Computed values

We ran hybrid DFT (HSE06) on Bi substituting for Pb (site 2 of 7) in Pb7S3Se3Te (P1) (1 in 14) and found that its calculated largest E$_{g}$ near the Fermi energy is 0.814 eV and its calculated E$_{LUMO}$ − E$_{HOMO}$ is 0.000 eV. When pyrochlore lutetium stannate is calculated with DD-PBE0, the calculated largest E$_{g}$ near the Fermi energy is 5.040 eV and the calculated E$_{LUMO}$ − E$_{HOMO}$ is 5.040 eV. When an atomically thin sheet of ZrReS$_{4}$ is calculated with hybrid DFT (HSE06), the calculated largest E$_{g}$ near the Fermi energy is 0.267 eV and the calculated E$_{LUMO}$ − E$_{HOMO}$ is 0.267 eV. We ran GW (G₀W₀@PBEsol) on neutral As$_{Sb}$ in InAl$_{3}$As$_{3}$Sb (R3m) (periodic cell with 32 atoms) and found that its calculated largest E$_{g}$ near the Fermi energy is 1.217 eV and its calculated E$_{LUMO}$ − E$_{HOMO}$ is 1.217 eV. When Sn substituting for Bi in IrBiS (P213) (1 in 16) is calculated with hybrid DFT (HSE06), the calculated largest E$_{g}$ near the Fermi energy is 1.363 eV and the calculated E$_{LUMO}$ − E$_{HOMO}$ is 0.000 eV. When zinc telluride (P6$_{4}$22) is calculated with hybrid DFT (HSE06), the calculated largest E$_{g}$ near the Fermi energy is 1.466 eV and the calculated E$_{LUMO}$ − E$_{HOMO}$ is 1.466 eV. When ZnTe (F-43m) is measured, the band gap is 2.39 eV (2 K). We ran DD-PBE0 on neutral Se$_{Te}$ in LaAgSeTe (P2$_{1}$/c) (periodic cell with 32 atoms) and found that its calculated largest E$_{g}$ near the Fermi energy is 1.185 eV and its calculated E$_{LUMO}$ − E$_{HOMO}$ is 1.185 eV. We ran CAM-B3LYP on a neutral H vacancy (next to 9 H and 3 Lu) in LuH3 (P-3c1) (24-atom cell) (remark: doubtful: the moment doesn't fit the electron count, so bands are partly filled on this k-mesh) and found that its calculated largest E$_{g}$ near the Fermi energy is 0.201 eV, its calculated E$_{LUMO}$ − E$_{HOMO}$ is 0.000 eV, its net spin magnetic moment per cell is 0.750 μB and its highest spin moment of any atom is 0.116 μB. When BaRh$_{4}$O$_{8}$ (R-3m) is calculated with MS-PBEl, the calculated largest E$_{g}$ near the Fermi energy is 2.025 eV and the calculated E$_{LUMO}$ − E$_{HOMO}$ is 0.000 eV. When Se$_{S}$ (next to 1 Ag, 1 Sc and 2 Sn) in ScAgSnS$_{4}$ (Imma) (1 of 16 replaced) is calculated with r2SCAN0, the calculated largest E$_{g}$ near the Fermi energy is 1.746 eV and the calculated E$_{LUMO}$ − E$_{HOMO}$ is 1.746 eV. We ran PBEsol+D3 on neutral V$_{As}$ (site 3 of 5) in In$_{7}$GaP$_{3}$As$_{5}$ (P1) (periodic cell with 32 atoms) and found that its calculated largest E$_{g}$ near the Fermi energy is 0.302 eV and its calculated E$_{LUMO}$ − E$_{HOMO}$ is 0.000 eV. When Rb$_{Sr}$ in strontium dialuminate (C2/c) (1 of 4 replaced) is calculated with WC, the calculated largest E$_{g}$ near the Fermi energy is 3.786 eV and the calculated E$_{LUMO}$ − E$_{HOMO}$ is 0.335 eV. When SrAl4O7 (C2/c) is measured, the optical gap is 5.11 eV (powder, doped with 15% Dy3+, combustion synthesis, UV absorption).